Simulation summary

orthorhombic RbKAl2F8 in Cmmm by DFT-PBEsol -> volume per atom 13.5 Å³/atom
cubic Ca6SnGeO2 in Fm-3m by DFT-PBE -> volume per atom 22.3 Å³/atom
cubic CsScBr3 in Pm-3m by PET-MAD-S 1.6 (machine-learned potential) -> volume per atom 32.1 Å³/atom
B20 AlPt in P213 by PET-OMAD-S (machine-learned potential) -> volume per atom 14.4 Å³/atom
C in R-3m by DFT (LDA) -> volume per atom 9.0 Å³/atom; vs lab value: C (Fd-3m): volume 5.67 Å³/atom (293 K, diffraction)
monoclinic Al2AsSb in Cm by PET-MAD-S 1.6+D3(BJ) (machine-learned potential) -> volume per atom 25.8 Å³/atom
tetragonal Pb4SnS5 in I4/mmm by PET-OMAD-S (machine-learned potential) -> volume per atom 25.3 Å³/atom
cubic CoFe in Pm-3m by DFT-PBEsol (remark: doubtful) -> volume per atom 10.2 Å³/atom; vs lab value: volume 11.66 Å³/atom (diffraction)
monoclinic YAl3N4 in C2/m by DFT-PBEsol -> volume per atom 10.0 Å³/atom
PbSiGe10 in P1 by DFT-PBEsol -> volume per atom 21.1 Å³/atom
monoclinic NiPd3SiGe3 in Pm by DFT-PBEsol -> volume per atom 14.8 Å³/atom
ZnSc2O4 in R3m by MACE-MPA-0 (machine-learned potential) -> volume per atom 12.2 Å³/atom
monoclinic ThSe2S in Pm by rVV10 -> volume per atom 28.6 Å³/atom
HfZr3O8 in Immm by DFT-r2SCAN -> volume per atom 12.8 Å³/atom
t-ZrO2 by PET-OMat-S+D3(BJ) (machine-learned potential) -> volume per atom 11.3 Å³/atom; vs lab value: volume 11.13 Å³/atom (diffraction)
β-CoAl by DFT-PBE -> volume per atom 11.7 Å³/atom
trigonal CaGe2 in P-3m1 by DFT-PBE -> volume per atom 23.7 Å³/atom
Cd3S2Te in C2/m by PET-MAD-S 1.6 (machine-learned potential) -> volume per atom 22.9 Å³/atom
rhombohedral CdZn4S5 in R3m by Stillinger-Weber (force field) -> volume per atom 20.7 Å³/atom
orthorhombic Ti2N2O in Cmc21 by DFT-PBEsol -> volume per atom 16.3 Å³/atom
tetragonal In5P3As2 in I-4m2 by PET-OMat-S (machine-learned potential) -> volume per atom 27.7 Å³/atom
cubic Cs4BrCl3 in Im-3m by DFT-PBEsol -> volume per atom 35.0 Å³/atom
tetragonal SiGe5N8 in I-4 by DFT (LDA) -> volume per atom 10.6 Å³/atom
monoclinic WS2 in Cm by SevenNet-l3i5+D3(BJ) (machine-learned potential) -> volume per atom 17.3 Å³/atom; vs lab value: WS2 (R3m): volume 17.74 Å³/atom (diffraction)
Ga3AlP3As in R3m by DFT-PBEsol -> volume per atom 20.8 Å³/atom
AlAsO4 in I-4 by DFT-PBE -> volume per atom 17.0 Å³/atom; vs lab value: AlAsO4 (P3121): volume 13.68 Å³/atom (diffraction)
rhombohedral InAlO3 in R32 by PBEsol+D3(BJ) -> volume per atom 10.4 Å³/atom
orthorhombic Ba5P4 in Pnma by DFT-PBEsol -> volume per atom 31.7 Å³/atom; vs lab value: volume 32.10 Å³/atom (diffraction)
Fe2AlO4 spinel by PET-OMat-S (machine-learned potential) -> volume per atom 10.4 Å³/atom
orthorhombic AuAl in Pnma by DFT-PBEsol -> volume per atom 17.1 Å³/atom
tetragonal Na2PtH4 in I4/mmm by MACE-MPA-0 (machine-learned potential) -> volume per atom 13.5 Å³/atom; vs lab value: volume 13.49 Å³/atom (diffraction)
rhombohedral MgZnSe2 in R3m by DFT-PBEsol -> volume per atom 24.2 Å³/atom